* LiBiSe3 (R-3c, no. 167): DFT (r2SCAN) enthalpy of formation -0.3 eV/atom
* In2Ga4ScAlSe12 (P1, no. 1): PBEsol0 calculated minimum direct energy gap 2.096 eV
* MgZnGe2O6 (R3): hybrid DFT (HSE06) calculated VBM–CBM gap 4.9 eV
* CdPtCl6 (R-3, no. 148): DFT (PBE) atomic volume 23 Å3/atom
* NbMoV2O8 (Pmmm, no. 47): DFT (PBE) longest Nb–neighbour distance in the first coordination sphere 1.995 Å
* Hf2ZrGeO8 (P2/m, no. 10): DFT (r2SCAN) lattice constant a 4.718 Å, b 3.158 Å, lattice constant c 9.477 Å, mass density 7.632 g/cc, mean nearest-neighbor separation 1.999 Å, lattice angle β of the conventional cell 90.88 °
* SrCaNbTiO6 (F-43m, no. 216): WC density of states within about 0.2 eV of the Fermi energy 0.203 states/eV per atom
* CsZnVO4 (Pna21, no. 33): DFT (r2SCAN) largest on-site spin moment 0.000 μ_B
* ordered Cd0.2Hg0.8S (I-4m2, no. 119): r²SCANh calculated minimum direct energy gap 0.432 eV
* HfWO5 (C2, no. 5), +3.6% biaxial strain in the (100) plane: HSE06@PBE calculated VBM–CBM gap 4.0 eV
* HfSn3S8 (R-3m, no. 166), +1% biaxial strain in the (0001) plane: DFT (PBEsol) calculated VBM–CBM gap 0.7 eV
* WMo3S8 (Pmm2): GFN1-xTB (tight binding) (remark: doubtful: it relaxed to a cell whose proportions differ from the given one's by over 8%) incompressibility 56 GPa
* BiSb3Se6, sheet: DFT (PBE) E_vac − E_VBM 5.6 eV
* B2 nickel monosilicide (Pm-3m, no. 221): DFT (r2SCAN) (remark: doubtful: it includes the strain energy of another functional's geometry) energy relative to the P213 phase 128.8 meV per atom
* ordered WS1.5Se0.5 (P3m1, no. 156): MS2 (remark: doubtful: it includes the strain energy of another functional's geometry) enthalpy of formation -0.8 eV/atom
* ordered MoS1.5Se0.5 (P3m1, no. 156), +1.2% uniaxial strain along [1-100]: DFT (LDA) calculated VBM–CBM gap 0.6 eV; vs measured: MoS1.5Se0.5 (alloy, P63/mmc): optical gap = 1.79 eV (1 layer, photoluminescence)